First-principles data

With PET-OMAD-S+D3(BJ) (machine-learned potential), we obtain for tetragonal bismuth(III) oxybromide (P4/nmm) (remark: doubtful: it relaxed to a cell whose proportions differ from the given one's by over 8%) a volume per atom of 19.4 Å³/atom. Measurements on BiOBr (P4/nmm) find a volume of 20.64 Å³/atom (diffraction).
With PBEsol, we obtain for Sr₂ZrAu₃Sb₄ (P4̄m2) a volume per atom of 25.5 Å³/atom.
With r2SCAN, we obtain for MgSc₂GeN₄ (I4̄2m) a volume per atom of 13.2 Å³/atom.
Calculations on GeSi13 (Cm) (at 0.5 GPa) with Tersoff (force field) yield a volume per atom of 20.1 Å³/atom.
With EAM (force field), we obtain for Co₂Ag₃Cu₃ (Amm2) a volume per atom of 13.9 Å³/atom.
With PBEsol, we obtain for BaSrZrS₄ (P2₁/m) a volume per atom of 28.0 Å³/atom.
With r2SCAN, we obtain for MoPtPdCu (F-43m) a volume per atom of 14.6 Å³/atom.
Calculations on ordered Ga₀.₅Al₀.₅Bi (Pmm2) (ε_biax = -1.5% in the (001) plane) with PET-OMat-S (machine-learned potential) yield a volume per atom of 33.2 Å³/atom.
Calculations on ordered Hg₀.₃₇₅Zn₀.₆₂₅S₀.₆₂₅Se₀.₃₇₅ (P3m1) (ε_biax = +0.5% in the (0001) plane) with r2SCAN yield a volume per atom of 23.2 Å³/atom.
Calculations on ZnBiP (P3m1) with LDA yield a volume per atom of 20.6 Å³/atom.
With HSE06, we obtain for KAlTe₂ (P4₂/m) (ε_biax = +1.5% in the (001) plane) a volume per atom of 51.1 Å³/atom.
Calculations on Ca₄Zr₃O₁₀ (I4/mmm) (6 GPa) with rigid-ion Morse (force field) yield a volume per atom of 13.8 Å³/atom.
Calculations on aluminium (Al) (P6/mmm) with PET-OMat-S (machine-learned potential) yield a volume per atom of 17.1 Å³/atom. Experiment gives Al (Fm-3m) a volume of 16.60 Å³/atom (diffraction).
Calculations on Mo₃PtB₄ (Pmmm) ([100] axis strained uniaxially by +0.5%) with PBEsol yield a volume per atom of 10.3 Å³/atom.
With PET-MAD-S 1.6 (machine-learned potential), we obtain for Sr6Pt2Au (P-31m) (+1.2% biaxial strain in the (0001) plane) a volume per atom of 39.6 Å³/atom.
With HSE06, we obtain for Lu₂SnSe (R3̄m) a volume per atom of 26.0 Å³/atom.